Crystal	Symmetry	Case	Method	Formation energy per atom [eV/atom]	experimental value
cubic lead magnesium tungstate	-	-	r²SCAN	-2.1	-
hexagonal beryllium fluoride	P6_322	-	r²SCAN	-3.5	BeF2 (P3121): formation enthalpy = -1027 kJ/mol (298 K, Kubaschewski thermochemical tables)
monoclinic Mn5PtGa2O12	C2/m	-	GGA-PBEsol	-1.4	-
Na2Zn3O4	C2/m	-	r²SCAN	-1.6	-
ScCuZn2	Fm-3m	-	GGA-PBE	-0.3	-
cubic PuCoH8	Fm-3m	-	r²SCAN	-0.1	-
Cs3NbSe4	I-43m	-	HSE	-1.3	-
hexagonal V2SiB2	P6_3/mmc	treated as non-magnetic	r²SCAN	-0.5	-
rhombohedral Li2B2O3F2	R32	-	r²SCAN	-2.8	-
cubic ZnCoCr4S8	F-43m	-	r²SCAN	-1.0	-
orthorhombic BaSmRu	Pbcm	-	GGA-PBEsol	0.0	-
trigonal LiIr2P2	P3_121	-	r²SCAN	-0.6	-
anatase hafnium oxide	-	-	r²SCAN	-3.8	HfO2 (phase not stated): formation enthalpy = -1113 kJ/mol (298 K)
hexagonal V4SeS7	P6_3mc	-	r2SCAN+rVV10	-1.0	-
tetragonal LaFe12	I4/mmm	-	r²SCAN	0.1	-
rhombohedral Ca2Hf7O16	R-3	-	r²SCAN	-3.7	-
inverse Heusler Fe2NiAl	-	-	r²SCAN	-0.3	-
Th2SbON	Cmme	-	HSE	-2.4	-
BiHg3O4I	R3	-	optB86b-vdW	-0.4	-
orthorhombic PrOS	Cmce	-	GGA-PBE	-2.5	-